Compound; Symmetry; Case; Method; Result; experiment
zinc-blende BeSe; F-43m; -; GGA-PBEsol; "density 4.323 g cm⁻³; average distance from each atom to its closest neighbor 2.222 Å; a 5.132 Å; average Be-site bond length (4 nearest neighbors) 2.222 Å"; density 4.315 g/cm³ (sphalerite), a = 5.13 Å (sphalerite)
MgPb3S4; Pm-3m; -; GGA-PBEsol; "density 6.667 g cm⁻³; average distance from each atom to its closest neighbor 2.889 Å; a 5.777 Å; Pb–neighbour distance averaged over the 6 closest atoms 2.889 Å; Mg–neighbour distance averaged over the 6 closest atoms 2.889 Å"; -
ordered K0.5Na0.5H; P4/mmm; -; GGA-PBEsol; "density 1.457 g cm⁻³; average distance from each atom to its closest neighbor 2.630 Å; Na–neighbour distance averaged over the 6 closest atoms 2.634 Å; K–neighbour distance averaged over the 6 closest atoms 2.634 Å"; -
hafnium platinum silicide (HfPtSi); F-43m; (001) biaxial strain, ε = +1.2%; GGA-PBEsol; "density 11.98 g cm⁻³; average distance from each atom to its closest neighbor 2.625 Å; minimum distance from Hf to its nearest neighbors 2.625 Å; longest center-to-vertex distance in the Hf coordination polyhedron 2.625 Å; lattice strain Δd/d0 of the (001) planes -1.322 %"; -
InAl2P2As; I-4m2; -; GGA-PBEsol; "density 3.709 g cm⁻³; average distance from each atom to its closest neighbor 2.422 Å; a 4.011 Å; cell parameter along the c axis 17.01 Å; average As-site bond length (4 nearest neighbors) 2.456 Å"; -
Ag3Al; Fm-3m; -; GGA-PBEsol; "density 8.941 g cm⁻³; average distance from each atom to its closest neighbor 2.765 Å; a 6.386 Å; average Ag-site bond length (8 nearest neighbors) 2.765 Å"; Ag3Al (Mn type (cP20), P4332): density 8.7 g/cm³
TiO2(B); C2/m; -; r2SCAN meta-GGA; "density 3.699 g cm⁻³; average distance from each atom to its closest neighbor 1.856 Å; a 12.21 Å; b 3.744 Å; cell parameter along the c axis 6.560 Å; angle between the a and c axes of the conventional cell 107.0 degrees"; density 3.73 g/cm³ (TiO2(B), monoclinic), a = 12.197, b = 3.754, c = 6.535 Å (on the paper's own axes)
hafnium titanium carbide (HfTiC); R3m; -; GGA-PBEsol; "density 9.180 g cm⁻³; average distance from each atom to its closest neighbor 2.156 Å; a 3.166 Å; cell parameter along the c axis 14.90 Å; average Hf-site bond length (3 nearest neighbors) 2.254 Å"; -
intermetallic Al2Ti; Immm; -; r2SCAN meta-GGA; "density 3.501 g cm⁻³; average distance from each atom to its closest neighbor 2.758 Å; a 2.807 Å; b 3.716 Å; cell parameter along the c axis 9.263 Å; average Ti-site bond length (12 nearest neighbors) 2.856 Å"; Al2Ti (I41/amd): density 3.512 g/cm³ (X-ray density)
Ga2AlSbAs2; I-4m2; -; GGA-PBEsol; "density 4.917 g cm⁻³; average distance from each atom to its closest neighbor 2.501 Å; a 4.128 Å; cell parameter along the c axis 17.36 Å; average Sb-site bond length (4 nearest neighbors) 2.602 Å"; -
rutile-type PdF2; -; -; GGA-PBEsol; "density 5.986 g cm⁻³; average distance from each atom to its closest neighbor 2.080 Å; a 4.811 Å; cell parameter along the c axis 3.462 Å; average Pd-site bond length (6 nearest neighbors) 2.145 Å"; density 5.8 g/cm³ (tetragonal), a = 4.94, c = 3.387 Å (rutile type)
wurtzite CdSe; -; -; r2SCAN meta-GGA; "density 5.492 g cm⁻³; average distance from each atom to its closest neighbor 2.657 Å; a 4.343 Å; cell parameter along the c axis 7.084 Å; closest interatomic contact involving cadmium 2.657 Å"; density 5.68 g/cm³ (hexagonal, single crystal, 293 K), a = 4.31 Å (hP4)
ordered Sn0.125Si0.875; I-42m; -; r2SCAN meta-GGA; "density 3.025 g cm⁻³; average distance from each atom to its closest neighbor 2.382 Å; a 5.577 Å; cell parameter along the c axis 11.13 Å; average Sn-site bond length (4 nearest neighbors) 2.560 Å"; -
ZrW2; Fd-3m; -1% biaxial strain in the (110) plane; GGA-PBEsol; "density 14.15 g cm⁻³; average distance from each atom to its closest neighbor 2.810 Å; minimum distance from W to its nearest neighbors 2.653 Å; longest center-to-vertex distance in the W coordination polyhedron 2.705 Å; lattice strain Δd/d0 of the (110) planes 0.968 %"; unstrained ZrW2 (Cu2Mg type, Fd-3m): density 14.31 g/cm³
TiNbAl2; I4/mmm; -; GGA-PBEsol; "density 5.047 g cm⁻³; average distance from each atom to its closest neighbor 2.792 Å; a 3.949 Å; cell parameter along the c axis 8.217 Å; average Nb-site bond length (12 nearest neighbors) 2.830 Å"; -
lithium iodide (LiI); P63/mmc; -; GGA-PBEsol; "density 4.346 g cm⁻³; average distance from each atom to its closest neighbor 2.946 Å; a 4.154 Å; cell parameter along the c axis 6.844 Å; closest interatomic contact involving lithium 2.946 Å"; "a = 4.48 Å (hexagonal); LiI (Fm-3m): density 4.06 g/cm³ (298 K)"